Calculated properties

Formula & Space group & System & Functional & Remark & Result & lab value \\
\hline
rutile MgF2 & - & - & DFT-r2SCAN & - & elastic constant C33 215.0 GPa; elastic constant C44 58.81 GPa; ν (Hill average) 0.278; longitudinal sound speed in the polycrystalline material 7.594 km s⁻¹; transverse sound velocity v_t of the polycrystalline aggregate 4.209 km s⁻¹; Θ_D (elastic) 632.9 K & C33 = 204.9 GPa (single crystal, 300 K), C44 = 55.2 GPa (single crystal, 298 K, ultrasonic pulse), Poisson's ratio = 0.28 (298 K), longitudinal speed of sound = 7.41 km/s (rutile, polycrystal, 298 K, ultrasonic pulse), transverse speed of sound = 4.164 km/s (rutile, polycrystal, 298 K, ultrasonic pulse), Debye temperature = 535 K (tetragonal, single crystal) \\
tetragonal Pb2ZrTaO6 & P4/mmm & - & MACE-MPA-0 (machine-learned potential) & - & min. optical phonon freq. at Γ (imag. as negative) -90.88 cm⁻¹ & - \\
monoclinic MnSbO3 & C2/c & magnetic moments reversed on every other (100) plane & DFT-PBE & - & net spin moment 0.00 Bohr magnetons per atom & - \\
hexagonal ordered Ba0.5Sr0.5MnO3 & P-6m2 & uniaxial strain ε = -1.2% along [1-100] & DFT-PBE & not the ground state; doubtful: the gap is so narrow that the bands may be inverted & electron effective mass m* 0.83 m₀ & - \\
orthorhombic PtNiSi2 & Pmc21 & biaxially strained by -0.8% in the (100) plane & DFT-PBE & - & mean density of states in a window of roughly ±0.2 eV centred on E_F 0.241 states/eV per atom; E(ε) − E(0) 1.320 meV per atom; average in-plane stress (σ_xx + σ_yy)/2 (tensile > 0) -1.843 GPa & - \\
tetragonal ordered Ga0.8Al0.2As & I-4m2 & - & DFT-PBE & - & volume per atom 23.7 Å³/atom & - \\
Cr2O3 & R-3c & - & DFT-PBE & doubtful & electron effective mass m* 3.50 m₀ & - \\
monoclinic KFeHf2F11 & Cm & - & DFT-r2SCAN & - & net spin moment 0.27 Bohr magnetons per atom & - \\
tetragonal HfTa2C3 & I4/mmm & - & DFT-r2SCAN & doubtful: it includes the strain energy of another functional's geometry & formation enthalpy -0.88 eV atom⁻¹ & - \\
orthorhombic ordered Mg0.25Zn0.75O & Pmm2 & -3% (001) biaxial strain, out-of-plane dimension fixed & HSE06@PBE & - & calculated bandgap energy 3.17 eV & Mg0.25Zn0.75O (alloy, P63mc): band gap = 3.83 eV (film, optical absorption) \\
monoclinic Al6Se5S & Cm & - & PBE+D3(BJ) & doubtful & electron effective mass m* 0.43 m₀ & - \\
ZrSeTe & P-6m2 & +2% uniaxial strain along [11-20], other dimensions held & PBE+D3(BJ) & - & E(ε) − E(0) 2.384 meV per atom; applied uniaxial stress (σ > 0 for tension) 1.586 GPa & - \\